1. trigonal Ti6SnPb (space group #147), 3/3 SL: rMS-RPBEl density of states within about 0.4 eV of the Fermi energy 1.407 states/eV per atom
2. orthorhombic Sr2FeCuO4 (space group #38), 1/1 SL: MACE-MPA-0 (machine-learned potential) cell volume per atom 15.1 A^3/atom
3. orthorhombic BaSrSn2N4 (space group #17), 2/2 SL: HSE electron band mass 0.27 m_e
4. trigonal MnSeS (space group #156), 1/1 SL: LDA net magnetization 0.73 μ_B/atom
5. Ta2Mo3W3 (space group Pmmm), 1 + 1 superlattice: OFR2 (remark: doubtful: it includes the strain energy of another functional's geometry) enthalpy of formation -0.10 eV/atom
6. RbZnP (space group P63/mmc): GGA-PBEsol elastic stiffness constant C33 56.50 GPa, elastic stiffness constant C44 17.10 GPa, ν_H 0.218, isotropic aggregate V_P 4.399 km/s, transverse acoustic velocity v_T in polycrystalline form 2.641 km/s, Debye temperature from elastic constants 295.6 K
7. rhombohedral V3Mo3Sn2 (space group #155), 1/1 SL: HSE calculated bandgap 0.00 eV
8. orthorhombic SbNbO4 (space group #36): M06 median of the optical transition energies 8.289 eV
9. VSe2H, sheet, two layers, turned 180°, Se over Se: rVV10 conduction band minimum below the vacuum level 4.56 eV
10. monoclinic CoAgCu4 (space group #12), 2/2 SL: MACE-MPA-0 (machine-learned potential) cell volume per atom 13.0 A^3/atom
11. ZnInAsSe (space group R3m): HSE calculated bandgap 0.99 eV
12. Sc2SeSF2 (space group Pmm2), 3 + 3 superlattice: HSE enthalpy of formation -2.84 eV/atom
13. orthorhombic MoWRhCo (space group #47), 1/1 SL: r²SCAN mean interatomic distance between molybdenum and its 12 nearest neighbouring atoms 2.685 Å
14. A15 Ta3Sb: HSE calculated bandgap 0.00 eV [measured: band gap = 0 eV (a metal, no gap)]
15. tetragonal Ti4Fe2IrRh (space group #129), 2/2 SL: GGA-PBEsol net magnetization 0.17 μ_B/atom
16. orthorhombic AgNi (space group #65): PET-OMat-S (machine-learned potential) Debye temperature from elastic constants 287.2 K